Computed values

At the WC level, monoclinic ordered W₀.₅Mo₀.₅S₁.₇₅Se₀.₂₅ (Pm, No. 6) (-1% uniaxial strain parallel to [010]) shows a hole effective mass (harmonic mean over directions) of 0.719 m_e.

According to vdW-DF-cx, orthorhombic CdZnSnO₄ (Pmma, No. 51) has an average electron effective mass of 0.14 m_e.

At the DFT-r2SCAN level, tetragonal Sr₃NbTi₂O₉ (P4/mmm, No. 123) (remark: doubtful: it includes the strain energy of another functional's geometry) shows an enthalpy of formation of -3.39 eV atom⁻¹.

According to DFT-PBEsol, Nd2Li3Ag (R-3m) (+1% uniaxial strain along [0001]) has a cell length a of 5.538 Å, a cell parameter along the c axis of 15.03 Å, a density of 5.206 g cm⁻³, a mean NN distance of 2.960 Å, a shortest bond length from Ag to its first coordination sphere of 2.972 Å and a longest Ag bond length in the first coordination shell of 3.240 Å.

According to TASK, tetragonal ordered InCl₀.₇₅Br₀.₂₅ (P4/mmm, No. 123) has a calculated Eg^dir of 1.969 eV.

At the PET-MAD-S 1.6 (machine-learned potential) level, a nanosheet of Ga₂SbAsSe₃Te₃ shows an enthalpy of formation of -0.24 eV atom⁻¹.

According to DFT-PBE, monoclinic K₂LaYTe₄ (C2/m, No. 12) has a mean atomic volume of 38.0 Å^3/atom.

At the DFT-PBEsol level, rosiaite-type NiSb₂O₆ shows a modulus of rigidity (Hill average) of 68.62 GPa, a VRH Young's modulus of 178.2 GPa, a C11 of 307.1 GPa, a C12 of 148.7 GPa, a C13 of 82.46 GPa and a C33 of 171.6 GPa.

According to PET-MAD-S 1.6 (machine-learned potential), orthorhombic LiAgH₂O₂ (Pma2, No. 28) (at 6 GPa) (remark: doubtful) has a mean atomic volume of 8.3 Å^3/atom.

At the DFT-PBE level, SnHfGe2 (R3m) shows a mean atomic volume of 29.5 Å^3/atom.

According to DFT-PBEsol, rhombohedral Zr₄CN₃ (R3̄m, No. 166) ((0001) biaxial strain, ε = +1.2%) has a density of electronic states g(E) within roughly 0.2 eV on either side of the Fermi level of 0.303 states/eV per atom, a strain-induced change in total energy of 5.065 meV atom⁻¹ and a ⟨σ∥⟩ (tension positive) of 5.734 GPa.

According to rev-vdW-DF2, tetragonal ordered ZnSe₀.₅Te₀.₅ (P4̄m2, No. 115) has a mean atomic volume of 26.4 Å^3/atom.

According to DFT-PBE, monoclinic WMo₅N₆ (C2/m, No. 12) has a cell length a of 14.87 Å, a b-axis length of 2.857 Å, a cell parameter along the c axis of 5.709 Å, a density of 10.23 g cm⁻³, a mean NN distance of 2.174 Å and an interaxial angle β in the conventional cell of 90.03 degrees.

At the DFT (LDA) level, a nanosheet of GeIn₂STe₃ (at the lattice parameters of GeAs₂STe₃) shows a work function of 5.02 eV.

At the SevenNet-0 (machine-learned potential) level, orthorhombic Cu₂FeSn (Amm2, No. 38) (at 4 GPa) shows a mean atomic volume of 13.7 Å^3/atom.

According to MACE-MPA-0 (machine-learned potential), orthorhombic NaNb₂O₅ (Cmmm, No. 65) has an ω_max(Γ) of the simulation cell of 566.4 1/cm.

According to DFT-r2SCAN, antifluorite Rb2Te (Fm-3m) has a density of 3.163 g cm⁻³, a mean NN distance of 3.706 Å, a cell length a of 8.558 Å and a ⟨dNN⟩ (Rb site, 4-fold coordination) of 3.706 Å. Experiment gives Rb2Te (Fm-3m) a = 8.49 Å (powder). Experiment gives Rb2Te (phase not stated) a density of 3.62 g/cm³ (pycnometric).

At the GW (G₀W₀@PBE) level, HfSnO4 (Cmmm) (+1.6% biaxial strain in the (100) plane, other dimensions held) shows a calculated Eg^dir of 3.382 eV.

According to r2SCAN+D3(BJ), YbSi (Cmcm) (+1.6% uniaxial strain along [100], other dimensions held) (remark: doubtful) has an average Fermi velocity of 3.693 10⁵ m/s.

At the Stillinger-Weber (force field) level, orthorhombic Hg₂ZnTe₃ (Imm2, No. 44) (-1.5% uniaxial strain parallel to [100]) shows a strain-induced change in total energy of 1.125 meV atom⁻¹ and a uniaxial stress (tension positive) of -0.734 GPa.

According to PET-MAD-S 1.6 (machine-learned potential), trigonal PbSi₃C₂Ge₂ (P3m1, No. 156) has an incompressibility of 88 GPa.

According to PBE+D2, a nanosheet of InSe has an EA of 4.12 eV.

At the HSE06@PBE level, trigonal GaAl₅N₆ (P3m1, No. 156) shows a calculated Eg^dir of 4.585 eV.

According to PET-OMAD-S (machine-learned potential), orthorhombic Rb₂PtS₂ (Immm, No. 71) (under biaxial strain of +3% in the (001) plane, other dimensions fixed) has a strain-induced change in total energy of 14.78 meV atom⁻¹ and a ⟨σ∥⟩ (tension positive) of 2.869 GPa.

At the r2SCAN+D3(BJ) level, β-K₂Hg₃Ge₂S₈ shows an enthalpy of formation of -0.71 eV atom⁻¹.

At the SevenNet-0 (machine-learned potential) level, hexagonal InAlO₃ (P6₃/mmc, No. 194) shows a mean atomic volume of 11.3 Å^3/atom.

At the DFT-PBEsol level, Y2Re4SiGeC2 (Amm2) (+0.8% biaxial strain in the (001) plane) shows a density of electronic states g(E) within roughly 0.2 eV on either side of the Fermi level of 0.477 states/eV per atom, a strain-induced change in total energy of 1.973 meV atom⁻¹ and a ⟨σ∥⟩ (tension positive) of 2.610 GPa.

At the DFT-PBE level, a nanosheet of BiSb₃Se₃Te₃ (in-plane strain: +2.4%, biaxial) shows a hole effective mass (harmonic mean over directions) of 0.693 m_e.

According to DFT (LDA), rhombohedral GaAlO₃ (R32, No. 155) (remark: doubtful: it includes the strain energy of another functional's geometry) has an enthalpy of formation of -2.82 eV atom⁻¹.

At the PBE+D3(BJ) level, W2S3Se (P3m1) (+2.4% biaxial strain in the (0001) plane, other dimensions held) (remark: doubtful) shows a static dielectric constant of 12.3.

At the DFT-PBEsol level, Ti2MoCN2 (P-3m1) (+2.4% uniaxial strain along [1-100], other dimensions held) shows a density of electronic states g(E) within roughly 0.4 eV on either side of the Fermi level of 0.412 states/eV per atom, a strain-induced change in total energy of 8.642 meV atom⁻¹ and a uniaxial stress (tension positive) of 11.94 GPa.

At the DFT (LDA) level, a nanosheet of Sn₂HfTe₄Se₂ (remark: doubtful) shows a work function of 5.55 eV.